Simulation summary

Pd20Te7 [R-3] / DFT-r2SCAN / ΔH$_{f}$: -0.28 eV per atom
LiCa3OsO6 [R-3c] / DFT-r2SCAN / V/N: 12.1 Å^3/atom; vs expt.: volume = 12.17 Å³/atom (290 K, diffraction)